DFT results

Within PET-OMat-S (machine-learned potential), TiNbC2 (P4/mmm) (remark: without LO-TO splitting) is found to have an ω_max(Γ) of 596 cm-1.

IrAl2 (Fm-3m) was studied in DFT (LDA) (remark: without LO-TO splitting), where its ω_max(Γ) equals 330 cm-1.

wurtzite AlAs (P63mc) was studied in PBE+D3 (remark: without LO-TO splitting), where its ω_max(Γ) equals 358 cm-1. When AlAs (zinc blende, F-43m) is measured, the highest zone-centre phonon is 363 cm⁻¹ (Raman).

Within DFT-PBEsol, β-MoSi2 (P6222) (remark: without LO-TO splitting) is found to have an ω_max(Γ) of 416 cm-1. In the lab, MoSi2 (I4/mmm) shows a highest zone-centre phonon of 440 cm⁻¹ (Raman scattering).

Pt3PdSi4 (Pm) was studied in PET-OMAD-S (machine-learned potential) (remark: without LO-TO splitting), where its ω_max(Γ) equals 406 cm-1.

B1 AgCl (+0.5% isotropic strain within the (001) plane) was studied in DFT (LDA) (remark: without LO-TO splitting), where its ω_max(Γ) equals 140 cm-1. In experiments on unstrained AgCl (Fm-3m), the highest zone-centre phonon is 105 cm⁻¹ (290 K, far-infrared reflection).

LiAlS2 (P3m1) was studied in PET-MAD-S 1.6 (machine-learned potential) (remark: without LO-TO splitting), where its ω_max(Γ) equals 582 cm-1.

Pb3SnSeTe3 (P4/mmm) was studied in GFN1-xTB (tight binding) (remark: without LO-TO splitting), where its ω_max(Γ) equals 174 cm-1.

MgO (Fm-3m) (+2.4% biaxial strain in the (001) plane) was studied in DFT-PBEsol (remark: without LO-TO splitting), where its ω_max(Γ) equals 440 cm-1. In the lab, unstrained MgO (rocksalt, Fm-3m) shows a highest zone-centre phonon of 396 cm⁻¹ (single crystal, 300 K, infrared spectroscopic ellipsometry).

HfVN2 (Imm2) was studied in PET-OMat-S (machine-learned potential) (remark: without LO-TO splitting), where its ω_max(Γ) equals 632 cm-1.

AlInN2 (R-3m) was studied in DFT-PBEsol (remark: without LO-TO splitting), where its ω_max(Γ) equals 607 cm-1.

Within DFT-PBEsol, wurtzite SiC (-0.75% isotropic strain within the (10-10) plane) (remark: without LO-TO splitting) is found to have an ω_max(Γ) of 841 cm-1. Measurements on unstrained SiC (3C (zinc blende), F-43m) find a highest zone-centre phonon of 797.5 cm⁻¹ (292 K, FTIR reflectance).

Within DFT-PBE, tetragonal SrTiO3 ((001) in-plane biaxial strain of -3.6%, no out-of-plane cell relaxation) (remark: without LO-TO splitting) is found to have an ω_max(Γ) of 863 cm-1. As measured, unstrained SrTiO3 (cubic perovskite, Pm-3m) has a highest zone-centre phonon of 546 cm⁻¹ (earlier experimental reports).

Within PBE+D3(BJ), antifluorite Rb2S (Fm-3m) (at 3 GPa) (remark: without LO-TO splitting) is found to have an ω_max(Γ) of 188 cm-1.

Within DFT-PBE, RuAl2 (I4/mmm) (+1% biaxial strain in the (001) plane, other dimensions held) (remark: without LO-TO splitting) is found to have an ω_max(Γ) of 432 cm-1.

Within PET-OMAD-S (machine-learned potential), VWGeSi3 (Amm2) (remark: without LO-TO splitting) is found to have an ω_max(Γ) of 407 cm-1.

Ti2MoN3 (Immm) was studied in PET-OMat-S (machine-learned potential) (remark: without LO-TO splitting), where its ω_max(Γ) equals 535 cm-1.

CoF2 (P42/mnm) (-1.6% biaxial strain in the (001) plane) was studied in SevenNet-l3i5 (machine-learned potential) (remark: without LO-TO splitting), where its ω_max(Γ) equals 441 cm-1.

Within DFT-PBEsol, InAl5N6 (P3m1) (under 15 GPa) (remark: without LO-TO splitting) is found to have an ω_max(Γ) of 903 cm-1.

ordered AlAs0.5Sb0.5 (P-4m2) (at the lattice parameters of Ga2AsSb) was studied in PBE+D3 (remark: without LO-TO splitting), where its ω_max(Γ) equals 355 cm-1.

Within PBE+D3(BJ), ordered W0.5Mo0.5S2 (P-6m2) (uniaxial strain ∥ [1-100]: +1%) (remark: without LO-TO splitting) is found to have an ω_max(Γ) of 465 cm-1.

Within MACE-MPA-0 (machine-learned potential), a 2D sheet of InTe (remark: without LO-TO splitting) is found to have an ω_max(Γ) of 191 cm-1.

Within DFT-PBEsol, ordered Mg0.6Zn0.4Se (Immm) (remark: without LO-TO splitting) is found to have an ω_max(Γ) of 268 cm-1.

CuSbPCl (P3m1) was studied in PBE+D3(BJ) (remark: without LO-TO splitting), where its ω_max(Γ) equals 321 cm-1.